First-principles data

Within MACE-MPA-0 (machine-learned potential), Cd7ZnSeTe7 (space group R3m) ((0001) in-plane biaxial strain of +1%) is found to have a volume of 36 Å³/atom.
PbSi7C3Ge5 (space group R3m) was studied in PET-MAD-S 1.6 (machine-learned potential), where its volume equals 18 Å³/atom.
Ga2SeTe2 (space group R-3m) was studied in rVV10, where its volume equals 26 Å³/atom.
Within r²SCAN, intermetallic Rh2NiAl4 (space group R-3m) is found to have a volume of 14 Å³/atom.
the calcium scandium iron oxide CaSc2FeO6 (space group R-3) was studied in PBEsol, where its volume equals 12 Å³/atom.
Within r2SCAN+D3(BJ), CdI2-type HfTe2 (-0.8% [11-20] uniaxial strain) is found to have a volume of 31 Å³/atom.
Within PET-OMat-S (machine-learned potential), the hafnium vanadium nitride Hf3VN (space group Pm-3m) is found to have a volume of 17 Å³/atom.
the lead tungsten titanium oxide Pb2WTiO6 (space group C2/m) was studied in LDA, where its volume equals 12 Å³/atom.
Within rigid-ion Morse (force field), LiNbO3-type MgTiO3 (space group R3c) (-1% biaxial strain in the (0001) plane) is found to have a volume of 10 Å³/atom. In experiments on unstrained MgTiO3 (R-3), the volume is 10.25 Å³/atom (diffraction).
intermetallic Nb2Ru3IrCo2 (space group Pmm2) (under an applied pressure of 15 GPa) was studied in BEEF-vdW, where its volume equals 13 Å³/atom.
C9H8BrNS (space group P-1) (at 0.5 GPa) was studied in rVV10 (remark: doubtful: the cells may differ in a second way, such as a distortion that only some of them made, so their differences needn't come from the stated change), where its volume equals 10 Å³/atom.
Rb4Te3Se (space group Pm) (+3% biaxial strain in the (001) plane) was studied in r²SCAN, where its volume equals 40 Å³/atom.
Within PBEsol, intermetallic YPd2Zn (space group P63/mmc) is found to have a volume of 18 Å³/atom.
Within r2SCAN+D3(BJ), C6F4I2 (space group P21/c) (under an applied pressure of 1 GPa) is found to have a volume of 16 Å³/atom. Experiment gives C6F4I2 (P21/c) at ambient pressure a volume of 17.39 Å³/atom (180 K, diffraction).
Within PET-MAD-S 1.6 (machine-learned potential), Ni4V2Ge5 (space group Ibam) (-1% uniaxial strain along [100]) is found to have a volume of 14 Å³/atom.
Within r2SCAN+rVV10, AlBNSb (space group P3m1) is found to have a volume of 15 Å³/atom.